First-principles data

## Ba₂FeVO₆ (space group Pmm2)
LDA results
total magnetic moment per atom: 0.38 Bohr magnetons per atom

## hexagonal LiO, +1.6% [112̄0] uniaxial strain
PBEsol results
computed bandgap energy: 1.97 eV
measured: unstrained LiO (P63/mmc): optical gap = 3.0 eV (powder, 295 K, UV/Vis diffuse reflectance)